tetragonal Cs2NiF5 [P4/mmm, #123], -2.4% uniaxial strain along [001] by HSE06 hybrid DFT => lattice constant a 6.503 Å, lattice constant c 4.027 Å, density 4.090 g/cm³, mean distance to the nearest neighbour 2.157 Å, shortest distance from Cs to its first shell of neighbours 3.095 Å, longest distance from Cs to its first shell of neighbours 3.252 Å
LaTi2Pd2 [Fmmm] by r2SCAN meta-GGA => lattice constant a 6.276 Å, lattice constant b 6.272 Å, lattice constant c 10.58 Å, density 7.138 g/cm³, mean distance to the nearest neighbour 2.736 Å, mean distance from Pd to its 5 nearest neighbours 2.595 Å
tetragonal MgLa2SiO6 [I4/m, #87], -1.2% biaxial strain in the (001) plane by r2SCAN meta-GGA => lattice constant a 5.310 Å, lattice constant c 7.717 Å, density 6.505 g/cm³, mean distance to the nearest neighbour 1.959 Å, shortest distance from Si to its first shell of neighbours 1.778 Å, longest distance from Si to its first shell of neighbours 1.809 Å
trigonal Ta2Nb3VC3 [P3m1, #156] by r2SCAN meta-GGA => lattice constant a 3.093 Å, lattice constant c 14.65 Å, density 9.948 g/cm³, mean distance to the nearest neighbour 2.161 Å
orthorhombic WNbTe4 [Amm2, #38] by r²SCAN+rVV10 => lattice constant a 14.07 Å, lattice constant b 3.611 Å, lattice constant c 6.254 Å, density 8.226 g/cm³, mean distance to the nearest neighbour 2.761 Å, mean distance from Nb to its 6 nearest neighbours 2.787 Å
Cu3SbSe4 [I-42m] by r2SCAN meta-GGA => lattice constant a 5.664 Å, lattice constant c 11.29 Å, density 5.761 g/cm³, mean distance to the nearest neighbour 2.426 Å; vs experiment: a = 5.654 Å, density = 6 g/cm³ (298 K, pycnometric)
alpha-WO3 [P4/ncc, #130], +3% uniaxial strain along [110] by r2SCAN meta-GGA => lattice constant a 5.342 Å, lattice constant c 7.884 Å, density 6.845 g/cm³, mean distance to the nearest neighbour 1.825 Å, longest distance from O to its first shell of neighbours 1.918 Å, mean transverse strain 0.431 %; vs experiment: unstrained WO3 (P21/c): density = 7.27 g/cm³ (X-ray density); unstrained WO3 (P4/ncc): a = 5.288, c = 7.863 Å (diffraction)
orthorhombic Fe5Ga [Cmmm, #65] by DFT (PBEsol) => lattice constant a 3.911 Å, lattice constant b 11.70 Å, lattice constant c 2.964 Å, density 8.541 g/cm³, mean distance to the nearest neighbour 2.434 Å
half-Heusler TiPdGe by r2SCAN meta-GGA => lattice constant a 5.921 Å, density 7.260 g/cm³, mean distance to the nearest neighbour 2.564 Å, shortest distance from Pd to its first shell of neighbours 2.564 Å, longest distance from Pd to its first shell of neighbours 2.564 Å
tetragonal InPS4 [I-4, #82], +1% uniaxial strain along [001] by r2SCAN meta-GGA => lattice constant a 5.714 Å, lattice constant c 9.136 Å, density 3.050 g/cm³, mean distance to the nearest neighbour 2.120 Å, shortest distance from In to its first shell of neighbours 2.499 Å, longest distance from In to its first shell of neighbours 2.499 Å; vs experiment: unstrained InPS4 (I-4): a = 5.623, c = 9.058 Å (diffraction); unstrained InPS4 (tetragonal, I-4): density = 3.16 g/cm³
BaLaAgS3 [Cmcm], -3% uniaxial strain along [001] by HSE06 hybrid DFT => lattice constant a 4.268 Å, lattice constant b 13.93 Å, lattice constant c 10.47 Å, density 5.121 g/cm³, mean distance to the nearest neighbour 2.692 Å, shortest distance from S to its first shell of neighbours 2.519 Å
orthorhombic CrNb2CN2 [Immm, #71], -1.5% biaxial strain in the (010) plane by r2SCAN meta-GGA => lattice constant a 3.040 Å, lattice constant b 4.365 Å, lattice constant c 9.187 Å, density 7.569 g/cm³, mean distance to the nearest neighbour 2.105 Å, shortest distance from Nb to its first shell of neighbours 2.125 Å
bismuthinite (Bi2S3) [Pnma], -2.4% uniaxial strain along [001] by r²SCAN+D3(BJ) => lattice constant a 11.44 Å, lattice constant b 4.005 Å, lattice constant c 10.81 Å, density 6.894 g/cm³, mean distance to the nearest neighbour 2.663 Å, shortest distance from Bi to its first shell of neighbours 2.617 Å; vs experiment: Bi2S3 (Pnma): a = 11.354, b = 3.991, c = 11.188 Å (diffraction, on the paper's own axes); unstrained Bi2S3 (Pnma): density = 6.7 g/cm³
trigonal InGa5P3Sb3 [P3m1, #156] by r2SCAN meta-GGA => lattice constant a 4.127 Å, lattice constant c 20.63 Å, density 5.030 g/cm³, mean distance to the nearest neighbour 2.492 Å, shortest distance from Ga to its first shell of neighbours 2.371 Å, longest distance from Ga to its first shell of neighbours 2.662 Å
wurtzite BeO [P63mc, #186], +1.2% uniaxial strain along [1-100] by r2SCAN meta-GGA => lattice constant a 2.717 Å, lattice constant c 4.369 Å, density 2.997 g/cm³, mean distance to the nearest neighbour 1.648 Å, shortest distance from O to its first shell of neighbours 1.648 Å, longest distance from O to its first shell of neighbours 1.656 Å; vs experiment: unstrained BeO (P63mc): density = 3.01 g/cm³ (theoretical density); unstrained BeO (wurtzite, P63mc): a = 2.698, c = 4.379 Å
monoclinic RuCo2Ni2 [C2/m, #12] by r2SCAN meta-GGA => lattice constant a 4.398 Å, lattice constant b 2.533 Å, lattice constant c 10.34 Å, density 9.797 g/cm³, mean distance to the nearest neighbour 2.480 Å, mean distance from Ru to its 12 nearest neighbours 2.558 Å
rhombohedral Rb2AuCl [R-3m, #166] by r2SCAN meta-GGA => lattice constant a 4.760 Å, lattice constant c 23.88 Å, density 4.290 g/cm³, mean distance to the nearest neighbour 3.359 Å
cubic NaMgIrH6 [F-43m, #216] by r2SCAN meta-GGA => lattice constant a 6.820 Å, density 5.142 g/cm³, mean distance to the nearest neighbour 1.825 Å
monoclinic CaAl2O4 [P21/m, #11], -2.4% uniaxial strain along [100] by r2SCAN meta-GGA => lattice constant a 5.426 Å, lattice constant b 3.790 Å, lattice constant c 7.050 Å, density 3.689 g/cm³, mean distance to the nearest neighbour 1.928 Å, shortest distance from O to its first shell of neighbours 1.857 Å; vs experiment: CaAl2O4 (P21/m): a = 5.556, b = 3.763, c = 7.056 Å (on the paper's own axes); unstrained CaAl2O4 (P21/c): density = 2.98 g/cm³
cubic TaPtGa [F-43m, #216] by r2SCAN meta-GGA => lattice constant a 6.021 Å, density 13.56 g/cm³, mean distance to the nearest neighbour 2.607 Å
rhombohedral ordered NaSn0.5Ge0.5Br3 [R3, #146] by DFT (PBEsol) => lattice constant a 7.358 Å, lattice constant c 19.64 Å, density 3.877 g/cm³, mean distance to the nearest neighbour 2.822 Å
orthorhombic Rh2GeSb [Pmc21, #26] by r2SCAN meta-GGA => lattice constant a 3.706 Å, lattice constant b 6.447 Å, lattice constant c 5.700 Å, density 9.759 g/cm³, mean distance to the nearest neighbour 2.485 Å
trigonal PtZr2S3Se3 [P3m1, #156] by r²SCAN+rVV10 => lattice constant a 3.690 Å, lattice constant c 17.40 Å, density 5.751 g/cm³, mean distance to the nearest neighbour 2.551 Å
tetragonal SrRu2GeAs [I4mm, #107], +2% biaxial strain in the (001) plane by r2SCAN meta-GGA => lattice constant a 4.338 Å, lattice constant c 10.43 Å, density 7.401 g/cm³, mean distance to the nearest neighbour 2.628 Å, shortest distance from As to its first shell of neighbours 2.438 Å, longest distance from As to its first shell of neighbours 2.438 Å